Simulation summary

Task: estimate the HISS result for VAu₇ (space group Fm3̄m, no. 225).
Answer: wavenumber of the lowest-lying optical phonon at the Brillouin zone centre (negative if imaginary) 53.19 1/cm

Task: estimate the GGA-PBEsol result for SrHgIn₂Ge (space group I4mm, no. 107).
Answer: a-axis lattice constant 4.714 Å, unit-cell parameter c 11.68 Å, calculated density 7.556 g/cc, average nearest-neighbor distance 2.888 Å, minimum first-shell distance around In 2.837 Å and d_max from In to its first coordination shell 2.885 Å

Experimentally, SrFeO3 (Pm-3m) has a saturation moment per atom of 0.7 μB (in a saturating field, 4 K, pulsed-field magnetization along [111]).
Task: estimate the PBEsol+SOC result for cubic perovskite SrFeO3 (space group Pm-3m).
Answer: net magnetization 0.69 μB per atom

Q: What does PBEsol+D3(BJ) give for Hg₃PI₃ (space group Pm, no. 6)?
A: The hole effective mass mh* harmonically averaged over directions is 0.199 m_0.

Q: What does HSEsol give for HgAlTlSnBr₄ (space group Cm, no. 8)?
A: The calculated minimum vertical band gap is 1.509 eV.

When unstrained NbS2 (phase not stated) is measured, the band gap is 0 eV (a metal, no gap).
Task: estimate the HSEsol result for NbS₂ (space group R3m, no. 160) (on the lattice of NbSe2).
Answer: calculated band gap Eg 0.00 eV

Q: What does HSE06+BSE give for Be₂F₃I (space group Cm, no. 8)?
A: The electron–hole binding energy of the lowest direct excitonic state is 1.511 eV, the energy of the lowest optically active exciton is 4.762 eV and the refractive index at 589 nm including excitonic effects is 1.645.

Task: estimate the r²SCAN result for Sr₂CdS₃ (space group Immm, no. 71).
Answer: mean atomic volume 25.1 Å³/atom